Calculated properties

r2SCAN shifted to the HSE06 gap gives Cs4Rb2Zn2O5 (#12) an index of refraction at 589 nm for light polarized 41° from the c-axis of 1.81, an index of refraction along b at a wavelength of 589 nm of 1.89 and an index of refraction at 44° to the a-axis for a wavelength of 589 nm of 1.90.
r2SCAN predicts that Sc2TiInC (#123) has an electric field gradient Vzz at C of -0.64 ×10²¹ V/m² and a quadrupole asymmetry parameter for carbon of 0.02.
r2SCAN+rVV10 predicts that SrNi4Bi12 (#204) has an electric field gradient Vzz at Sr of 0.00 ×10²¹ V/m², an electric field gradient Vzz at Ni of -0.79 ×10²¹ V/m², a quadrupole asymmetry parameter for nickel of 0.00, a magnitude of the Ni quadrupole coupling constant of 3.08 MHz, a max. NQR freq. (Ni) of 1.54 MHz and an electric field gradient Vzz at Bi of -20.9 ×10²¹ V/m².
r2SCAN predicts that Nb2SeSBr2 (#44) has a volume of 23.5 Å3/atom.
r2SCAN gives Zr6VSb2 (#189) an electronic DOS at the Fermi energy of 0.76 per eV per atom.
r2SCAN+rVV10 predicts that Rb3K5Br8 (R-3m) has an energy separation between the two highest valence bands of 0.00 eV.
r2SCAN+rVV10 gives NaPbBr2Cl (#63) a distance to the convex hull of 12 meV/atom, a cohesive energy of 3.18 eV/atom, a density of 5.15 g cm⁻³ and a formation energy per atom including spin-orbit coupling of -1.417 eV/atom.
r2SCAN shifted to the HSE06 gap + SOC gives Ga2AtBr (#12) a theoretical excess of the optical onset over the energy gap of 0.28 eV, a direct absorption onset at α = 10 μm⁻¹ of 1.40 eV, a linear absorption coefficient (direct transitions, 589 nm) of 14 per μm and a photovoltaic efficiency limit of a 0.5 μm film from direct optical transitions of 19.2 %.
r2SCAN predicts that NbPd4In (#12) has an incompressibility of 174 GPa.
r2SCAN gives CaMgZn4 (#216) a C11 of 70.6 GPa, a C12 of 56.8 GPa and a C44 of 43.2 GPa.
r2SCAN gives Nb4NiSi (#124) (remark: metallic, and in good metals electrons carry most of the heat) a carrier thermal conductivity at 300 K according to the Wiedemann–Franz law of 7.9 W/(m K), a Pugh ratio (K/G) of 1.81, a longitudinal elastic wave velocity (vl) of 6.60 km/s, a transverse sound velocity of 3.72 km/s, a mean sound speed of 4.14 km/s, a Debye temperature (ΘD) of 490 K and a κ_min of 1.2 W/(m K). In the lab, it shows a Debye temperature of 415 K (calorimetric, heat capacity).
HSE06 gives Ag6TaF12 (#148) a theoretical VBM–CBM gap of 0.00 eV.
r2SCAN+rVV10 predicts that C20H28N4NiO14 (#2) has a spin splitting between the valence band edges of 0.05 eV and an energy separation between the spin-up and spin-down conduction band minima of 0.03 eV.
r2SCAN gives MnRh3In2 (Cmmm) an electric field gradient Vzz at Mn of 0.49 ×10²¹ V/m², a quadrupole asymmetry parameter for manganese of 0.22, a magnitude of the Mn quadrupole coupling constant of 3.88 MHz and a max. NQR freq. (Mn) of 1.15 MHz.
r2SCAN+rVV10 gives TlLuGeSe3 (#11) an average Tl Bader charge of 0.60 e, an average Lu Bader charge of 1.90 e, an average Ge Bader charge of 0.59 e and an average Se Bader charge of -1.03 e.
r2SCAN gives Rh4Sb3Te5 (#146) a shortest Rh–Sb distance of 2.65 Å and a shortest Rh–Te distance of 2.66 Å.